Calculated properties

At the GGA-PBEsol level, Pb2 Se2 Sn1 Te2 Zn1 [#2] shows an atomic volume of 28 Å3/atom.

According to PET-OMat-S (machine-learned potential), InSn3Se4 [P4/mmm] has an atomic volume of 27 Å3/atom.

At the r²SCAN level, In3 Pt2 Rh2 Sc1 [#8] shows an atomic volume of 17 Å3/atom.

At the GGA-PBEsol level, Al3 Co1 Ga1 Ru1 Sc3 [#174] shows an atomic volume of 16 Å3/atom.

According to r²SCAN+D3(BJ), Mo1 S5 Se3 W2 Zr1 [#6] has an atomic volume of 20 Å3/atom.

At the PET-MAD-S 1.6 (machine-learned potential) level, Ba1 Sn2 Te3 [#12] shows an atomic volume of 36 Å3/atom.

At the HSE level, Ba1 Bi1 F1 Mg1 [#129] shows an atomic volume of 27 Å3/atom.

At the MACE-MPA-0 (machine-learned potential) level, rock salt AgCl [#225] shows an atomic volume of 22 Å3/atom. In experiments on it, the volume is 21.33 Å³/atom (diffraction).

At the PET-OMat-S (machine-learned potential) level, As2 Ca1 La2 [#127] shows an atomic volume of 28 Å3/atom.

At the MACE-MPA-0 (machine-learned potential) level, Ba2 Co1 N2 [#12] shows an atomic volume of 22 Å3/atom.

According to PET-OMAD-S (machine-learned potential), Cd4 La3 Pt4 [#71] has an atomic volume of 23 Å3/atom.

According to r²SCAN+D3(BJ), Bi1 S1 Sb1 Se1 Te1 [#6] has an atomic volume of 30 Å3/atom.

According to EAM (force field), Ag1 Au5 Cu1 [#44] has an atomic volume of 16 Å3/atom.

At the r²SCAN+D3(BJ) level, Li1 Pd1 Sc1 Sn1 [#216] shows an atomic volume of 17 Å3/atom.

According to r²SCAN+rVV10, Ca1 Cu3 Ge1 O12 Si3 [#148] has an atomic volume of 9 Å3/atom.

At the SG4 level, Ca2 Ga9 Sr1 [#166] shows an atomic volume of 20 Å3/atom.

According to r²SCAN, ordered CdTe0.5Se0.5 [#156] has an atomic volume of 32 Å3/atom.

According to GGA-PBEsol, ordered Sc0.1Ga0.1Al0.8N [#12] has an atomic volume of 9 Å3/atom.

At the r²SCAN level, Cd2Zn3Se5 [R3m] shows an atomic volume of 25 Å3/atom.

According to r²SCAN, Co3 Rh2 [#166] has an atomic volume of 12 Å3/atom.

At the r²SCAN+D3(BJ)-ATM level, S1 Se2 Sr3 [#164] shows an atomic volume of 29 Å3/atom.

According to SOGGA, Ni2 Pd1 Pt3 Si6 [#25] has an atomic volume of 13 Å3/atom.

At the LDA level, Rh3 Ta1 [#166] shows an atomic volume of 14 Å3/atom. Measurements on Rh3 Ta1 (Pm-3m) find a volume of 14.38 Å³/atom (diffraction).

At the rVV10 level, O1 S1 Sb2 Se1 [#12] shows an atomic volume of 24 Å3/atom.

According to PET-MAD-S 1.6 (machine-learned potential), In1 Sn3 [#139] (remark: doubtful: it relaxed to a cell whose proportions differ from the given one's by over 8%) has an atomic volume of 27 Å3/atom.

According to GGA-PBEsol, Se3 Sn2 [#167] has an atomic volume of 27 Å3/atom.

At the GGA-PBEsol level, CsVSSe2 [P-1] shows an atomic volume of 28 Å3/atom.

At the PET-MAD-S 1.6 (machine-learned potential) level, BaPbCr2O8 [I-4] shows an atomic volume of 15 Å3/atom.

According to r²SCAN, B2 C2 La1 [#127] has an atomic volume of 12 Å3/atom. As measured, it has a volume of 11.55 Å³/atom (diffraction).

At the HSE level, Co2 Mn3 Te6 [#148] (remark: doubtful) shows an atomic volume of 23 Å3/atom.

At the GGA-PBEsol level, Ir1 P4 Rh1 [#7] shows an atomic volume of 15 Å3/atom.

At the GGA-PBEsol level, ordered Co2HfSi1.5Ge0.5 [#38] (remark: doubtful: it relaxed to a cell whose proportions differ from the given one's by over 8%) shows an atomic volume of 13 Å3/atom.